Crystal; Space group; System; Method; Remark; Largest spin moment on one atom [μB]; measured
GeCrTe3; R-3; sheet, 2 layers; HSEsol; -; 3.405; -
MnSbSe2I; C2/m; -; r2SCAN; -; 4.450; -
Rb2CrF6 (rubidium chromium fluoride); Fm-3m; -; revPBE; -; 1.679; -
TiSiO4; P321; O-site N (N_O) (next to 1 Si and 1 Ti), 12.5% N; PBEsol; doubtful; 0.274; -
CrBr3 (chromium bromide); -; 2D sheet; r2SCAN; -; 3.061; -
BaSi6N8O; Imm2; neutral Si monovacancy (V_Si) (next to 4 N), 32-atom cell; PBEsol; doubtful: two programs disagree under PBEsol; 0.982; -
Na3GdBr6 (sodium gadolinium bromide); R3; -; PBE; -; 6.765; -
Li3Cl2Br; P3m1; Se substituting for Br (site 1 of 2), 12.5% Se; r2SCAN; -; 0.490; -
HfZrSi2O8; I-4m2; N substituting for O (site 1 of 2), 4.17% N; PBE; doubtful; 0.521; -
ilmenite-type MnSnO3; R-3; -; r²SCAN+rVV10; -; 4.141; -
CuCrS2; R3m; under +3% of biaxial strain in the (0001) plane; PBEsol; -; 2.859; unstrained CuCrS2 (R3m): ordered moment 2.37 μB (for Cr, by neutron diffraction)
Li2MnFeV2O8; C2/m; -; HSEsol; -; 4.047; -
NiSb2O4; P42/mbc; -; LDA; not the ground state; 1.512; -
zinc-blende AlSb; -; neutral Sb monovacancy (V_Sb), 32-atom cell; r²SCAN+D4; -; 0.053; -
Pb2CuTeO6; I4/m; -; r²SCAN+rVV10; -; 0.685; -
AgCrTe2; P-3m1; -; HSE06; -; 3.545; -
MnZnCl4 (manganese zinc chloride); -; 2D sheet; PBE+U; -; 4.620; -
CdCl2-type CoCl2; -; -; PBE+U; -; 2.653; ordered moment 3.1 μB (rhombohedral, for Co, neutron diffraction)
Au-Ag compound Au5Ag; -; (110)-cut slab, about 8 Å thick ({210} on the underlying cubic axes), with Ni for the outermost Au; r2SCAN; -; 0.933; -
BiMn2SbO6; R3; -; PBE+U; -; 3.910; -
FeNiCl4 (iron nickel chloride); C2/m; 2D sheet, 1 layer; rev-vdW-DF2; -; 3.544; -
MoTe4Br; P-1; Te-site Cl (Cl_Te) (site 3 of 4), 1 in 16; PBE+D3(BJ); -; 0.267; -
CsCrS2 (cesium chromium sulfide); R-3m; (11-20) surface, 7.3 Å film; HSE06; -; 2.987; -
CdMnCl4; -; sheet; WC; -; 4.375; -
BaFeF4 (barium iron fluoride); Cmc21; -; PBEsol+U; -; 3.719; ordered moment 4.1 μB (for Fe, 4.2 K)
CdInAlO4 (cadmium indium aluminum oxide); Imma; O-site N (N_O) (next to 1 Al, 1 Cd and 2 In), 1 in 16; r2SCAN; doubtful; 0.479; -
TiVO4 (titanium vanadium oxide); Pc; -; HSE06; -; 0.778; -
trigonal FeGa2S4; -; 2D sheet, 2 layers; r2SCAN; -; 3.420; -
NiO; R-3m; -; PBEsol; -; 1.261; ordered moment 1.94 μB (for Ni, 2 K, neutron powder diffraction)
O3-KCrS2(11-20) surface; -; 7.2 Å film; LDA; -; 3.113; -
MnWO4 (manganese tungsten oxide); P2/c; (001) surface, 5.0 Å film; PW91; -; 4.243; -
W2MoCrN4 (tungsten molybdenum chromium nitride); Cm; N-site C (C_N) (next to 3 Cr and 3 W), 1 in 12; HSE06; -; 2.382; -